r2SCAN run on monoclinic Nb3C2 in C2/m, No. 12 finished: volume = 13.1 Å³ per atom
r2SCAN run on Ca2SiN2 in P42/mbc finished: volume = 15.1 Å³ per atom
r2SCAN run on tetragonal AgHg2AlTe4 in I-42m, No. 121 finished: volume = 33.0 Å³ per atom
r²SCAN+U run on monoclinic LiNiBO3 in C2/c, No. 15 finished: volume = 9.3 Å³ per atom
r²SCAN+rVV10 run on orthorhombic Ag8Sn3VTe4S8 in Fmm2, No. 42 finished: volume = 26.1 Å³ per atom
r²SCAN+rVV10 run on tetragonal Ba2AgO2Br2 in I4/mmm, No. 139 finished: volume = 22.6 Å³ per atom
r2SCAN run on tetragonal Bi7Ga16ReS32 in I4, No. 79 finished: volume = 24.5 Å³ per atom
r²SCAN+rVV10 run on tetragonal Cs4Mg3Cl10 in I4/mmm, No. 139 finished: volume = 27.7 Å³ per atom
r2SCAN run on monoclinic TiNb5C4 in C2/m, No. 12 finished: volume = 12.8 Å³ per atom
r²SCAN+rVV10 run on orthorhombic Ba3Sr4O7 in Immm, No. 71 finished: volume = 18.8 Å³ per atom
HSE06 run on trigonal BaMg2P2 in P-3m1, No. 164 finished: volume = 25.0 Å³ per atom
r2SCAN run on monoclinic Gd2ZrO5 in P21/c, No. 14 finished: volume = 13.8 Å³ per atom
vdW-DF-cx run on rhombohedral PtS in R-3m, No. 166 finished: volume = 17.4 Å³ per atom [experiment: PtS (P42/mmc): volume 18.36 Å³/atom (diffraction)]
r²SCANh run on Y4Bi8Ta3PO28 in P2/m finished: volume = 13.6 Å³ per atom
HSE06 run on monoclinic Mn2V3O8 in C2/m, No. 12 finished: volume = 10.9 Å³ per atom
r²SCAN+rVV10 run on triclinic Ba2Zn2B6O13 in P-1, No. 2 finished: volume = 11.8 Å³ per atom [experiment: volume 12.04 Å³/atom (300 K, diffraction)]
r2SCAN run on normal spinel MgAl2O4 finished: volume = 9.4 Å³ per atom [experiment: volume 9.45 Å³/atom (diffraction)]
r2SCAN run on tetragonal Ag2CdGeSe4 in I-4, No. 82 finished: volume = 26.5 Å³ per atom
r2SCAN run on Zr5Sb3N in P63/mcm finished: volume = 19.7 Å³ per atom
r²SCAN+rVV10 run on PtCd2In in P63/mmc finished: volume = 20.0 Å³ per atom
PBEsol run on NbNiB3 in Cmcm finished: volume = 8.7 Å³ per atom
HSE06 run on monoclinic Y2HgO4 in C2/m, No. 12 finished: volume = 14.8 Å³ per atom
r2SCAN run on rhombohedral Ti2CH in R-3m, No. 166 finished: volume = 9.9 Å³ per atom
r2SCAN run on tetragonal Mn3Ga4 in P4/mmm, No. 123 finished: volume = 15.4 Å³ per atom